| formula | symmetry | case | method | result | measured |
|---|---|---|---|---|---|
| rhombohedral Pb₃CdSSe₃ | R3m, No. 160 | +2% biaxial strain parallel to (0001), zero out-of-plane strain | PBE | mean electron mass 0.14 m_e | - |
| cubic Cr₆CdGe | Pm3̄, No. 200 | - | PBEsol | lowest optical phonon at the zone centre (negative if imaginary) 115.0 cm⁻¹ | - |
| rhombohedral IrPt | R3̄m, No. 166 | +1.5% isotropic strain within the (101̄0) plane | PBEsol | lowest optical phonon at the zone centre (negative if imaginary) 103.4 cm⁻¹ | - |
| tetragonal MgFeO₂ | P4/mmm, No. 123 | - | PBEsol | energy of formation -1.67 eV/atom | - |
| face-centered cubic Pt | - | - | PBE | bulk modulus 250 GPa | bulk modulus 280 GPa |
| orthorhombic Ta₂W₃ | Fmmm, No. 69 | [100] axis strained uniaxially by +2% | EAM (force field) | volume 16.7 Å³/atom | - |
| orthorhombic Ca₅Ga₂As₆ | Pbam, No. 55 | +2.4% isotropic strain within the (100) plane | PET-OMAD-S (machine-learned potential) | energy relative to the unstrained cell 9.518 meV/atom; mean in-plane stress, positive in tension 2.658 GPa | - |
| L10 NiFe | - | - | PBEsol | net moment 1.57 μB/atom | Fe0.5Ni0.5 (alloy, Fm-3m): saturation moment per atom 1.69 μB (experimental value quoted from Swartzendruber et al.) |